Simulation summary

As measured, CO2 (Pa-3) at ambient pressure has a volume of 14.82 Å³/atom (150 K, diffraction). According to PET-OMAD-S+D3(BJ) (machine-learned potential), dry ice (carbon dioxide) (at a pressure of 2 GPa) has a volume of 12 Å³/atom.

At the DFT-r2SCAN level, NbScSr₂O₆ [C2/m] (+2.4% [001]/[010] shear strain) shows a mean distance to the nearest neighbour of 2.109 Å, a shortest distance from O to its first shell of neighbours of 1.981 Å and a longest distance from O to its first shell of neighbours of 2.103 Å.